With DFT (PBEsol), we obtain for VBaAs2O8 (C2/m) an electronic DOS in a window of about ±0.4 eV centered on the Fermi energy of 0.222 states/eV per atom, a spin polarisation in the vicinity of the Fermi level of 96.23 % and a maximum spin magnetic moment on a single atom of 0.943 μ_B.
With optPBE-vdW, we obtain for In5Co4Fe (P4/mmm) (+1.6% uniaxial strain along [110]) a net spin moment of 0.33 μB/atom.
With r²SCAN+rVV10, we obtain for CO2 (P42/mnm) (at 1 GPa) a theoretical min. direct gap of 7.835 eV.
Calculations on Sn2C5Si (Pmm2) with DFT (PBEsol) yield a ΔHf of 1.01 eV per atom.
Calculations on AlMn3Cr2 (P4/mmm) (at 5 GPa) with r2SCAN meta-GGA yield a unit-cell edge length a of 2.790 Å, a cell parameter along the c axis of 8.465 Å, a theoretical density of 7.455 g/cm^3, an average distance from each atom to its closest neighbor of 2.381 Å, a shortest bond length from Cr to its first coordination sphere of 2.336 Å and a d_max from Cr to its first coordination shell of 2.436 Å.
With DFT-LDA, we obtain for MgSrGe4 (P6/mmm) a volume per atom of 20.8 Å³/atom.
Calculations on murdochite-type MnMg6O8 with r2SCAN meta-GGA yield an electron effective mass of 1.00 m₀.
Calculations on ordered Si0.375Ge0.625 (R3m) (+3% biaxial strain in the (0001) plane) with MACE-MPA-0 (machine-learned potential) yield a strain-induced change in total energy of 20.03 meV per atom and a mean in-plane stress σ∥ (positive = tensile) of 4.552 GPa.
With r2SCAN meta-GGA, we obtain for AlCuPt2 (Pmmm) an electronic DOS in a window of about ±0.2 eV centered on the Fermi energy of 0.224 states/eV per atom, an average band velocity magnitude at EF of 8.912 10⁵ m/s and a total-energy difference E − E_P4/mmm of 10.92 meV per atom.
With r²SCAN+rVV10, we obtain for PtZr3S4Te4 (P2/m) a volume per atom of 26.8 Å³/atom.
Calculations on Al2Ir2FeMnNb2 (P-4m2) (+0.75% biaxial strain in the (001) plane) with r2SCAN meta-GGA yield an electronic DOS in a window of about ±0.2 eV centered on the Fermi energy of 0.742 states/eV per atom, a spin polarisation in the vicinity of the Fermi level of 12.33 %, a maximum spin magnetic moment on a single atom of 3.631 μ_B, a strain-induced change in total energy of 0.240 meV per atom and a mean in-plane stress σ∥ (positive = tensile) of -0.619 GPa.
Calculations on Al3ZnCo4 (P4/mmm) (on the lattice of Co4ZnGa3) with HSE06 hybrid DFT yield a K0 of 175 GPa.
Calculations on ordered Ba0.25Ca0.75Se (Cmmm) with DFT-LDA (remark: doubtful: it includes the strain energy of another functional's geometry) yield a ΔHf of -2.02 eV per atom.
With DFT-LDA, we obtain for RuMn4Hf5 (P4/mmm) (remark: doubtful; without LO-TO splitting) an ω_max(Γ) of 242 1/cm.
With r2SCAN meta-GGA, we obtain for Cr3FeCo4 (P21/m) a theoretical density of 8.999 g/cm^3, an average distance from each atom to its closest neighbor of 2.403 Å, a unit-cell edge length a of 5.826 Å, a unit-cell edge length b of 4.876 Å, a cell parameter along the c axis of 5.837 Å and a conventional unit-cell parameter β of 94.98 °.
With mBEEF, we obtain for CaSbO3 (R-3) (+4.5% shear strain between [11-20] and [0001]) a median optical excitation energy of 6.188 eV, a strain-induced change in total energy of 4.500 meV per atom and a τ of 2.316 GPa.
With BLYP, we obtain for TaCrMo2N4 (P-3m1) (on the lattice of Mo2CrRuN4) an electronic DOS in a window of about ±0.2 eV centered on the Fermi energy of 0.503 states/eV per atom.
Calculations on Ni2SnSb (P-6m2) (+0.75% biaxial strain in the (11-20) plane) with PBEsol+DMFT yield a max. long-lived d moment (PM state) of 0.053 μ_B, a largest equal-time local magnetic moment of any d shell of 0.964 μ_B and a ratio of the quasiparticle effective mass to the band mass of 1.237.
With evGW@r²SCAN, we obtain for CuNCO (P21/m) (+0.75% biaxial strain in the (001) plane) a theoretical band-gap energy of 5.61 eV.
Calculations on Sb2Se2Te (R-3m) (at 2 GPa) with HSE06+D3 yield a theoretical min. direct gap of 0.585 eV.
With rSCAN, we obtain for Ga5CoFe4 (P4/mmm) (remark: doubtful: it includes the strain energy of another functional's geometry) a ΔHf of 0.08 eV per atom.
With HSE06@PBE, we obtain for Ba2BiTaO6 (Pmm2) (-3% uniaxial strain along [010]) a theoretical min. direct gap of 3.425 eV. When Ba2BiTaO6 (R-3) is measured, the band gap is 3.2 eV (film, 40 nm, optical absorption).
With rVV10, we obtain for C6H14N2 (P21/c) (+2.25% biaxial strain in the (001) plane) a directionally averaged hole effective mass (harmonic mean) of 2.125 m₀, a strain-induced change in total energy of 0.379 meV per atom and a mean in-plane stress σ∥ (positive = tensile) of 0.353 GPa.
Calculations on GaScLa2O6 (C2/m) (on the lattice of La2ScAlO6) with GW (G0W0 from r²SCAN) yield a theoretical min. direct gap of 5.888 eV.